Calculated properties

crystal, symmetry, case, method, remark, calculated smallest direct gap [eV], experimental value
rucklidgeite (PbBi2Te4), -, -, DFT-PBE, -, 0.439, -
CaMg2Sb2, -, "(0001) slab, thickness ≈ 8 Å, Pb substituted for the outermost Mg", HSE06@PBE, doubtful: the gap is so narrow that the bands may be crossed or inverted, 0.235, -
ordered Ga0.4Al0.6P0.4As0.6, "Cm, no. 8", "(010) surface plane, 7.9 Å thick", SCAN, -, 1.720, -
cotunnite-type calcium hydride, "Pnma, no. 62", "(100) surface plane, 5.9 Å thick", HSE06@PBE, -, 4.424, -
ordered Cd0.4Zn0.6S0.8Se0.2, "R3m, no. 160", -, DFT-PBE, -, 1.193, -
InTeI, "P2_1/c, no. 14", "2D sheet, 1-layer", r2SCAN+D3(BJ), -, 1.878, -
2H-cadmium iodide, "P-3m1, no. 164", "2D sheet, 3L", HSE06@PBE, -, 3.367, "CdI2 (P63mc): smallest direct gap = 3.8 eV (at an unstated temperature, by optical reflectivity, on a single crystal)"
ordered Hf0.5Ti0.5O2, "I-4m2, no. 119", "(100) surface plane, 3.9 Å thick", DFT-HSE06, -, 5.754, -
In2AlAs3, "I-4m2, no. 119", "(100) surface plane, 8.4 Å thick", HSE06@PBE, -, 1.687, -
Hg2AsI, R3m, "sheet, 3 layers", PBE+D3(BJ), doubtful: the gap is so narrow that the bands may be crossed or inverted, 0.081, -
ScTaO4, I-4m2, "(100) surface, 3.9 Å film", DFT (LDA), -, 4.519, -
ordered Cd0.5Hg0.5S0.5Se0.5, "R3m, no. 160", "(11-20) surface plane, 4.2 Å thick", DFT-PBE, -, 1.506, -
Sc2Ge2Se5, "P-3m1, no. 164", "2D sheet, 2L", rev-vdW-DF2, -, 0.893, -
wurtzite ZnS, P63mc, "(10-10) surface, 10.0 Å film", PBE0@PBE, -, 4.101, "bulk ZnS (2H, P63mc): band gap = 3.91 eV (2 K, gap at Gamma)"
InTe (indium monotelluride), "R3m, no. 160", "2D sheet, 2L", PBE0@PBE, -, 2.128, "InTe (P63/mmc): band gap = 1.8 eV (film, 2 layers, scanning tunnelling spectroscopy)"
BeCl2 (beryllium chloride), "P-3m1, no. 164", "2D sheet, 1-layer", rSCAN, -, 6.925, -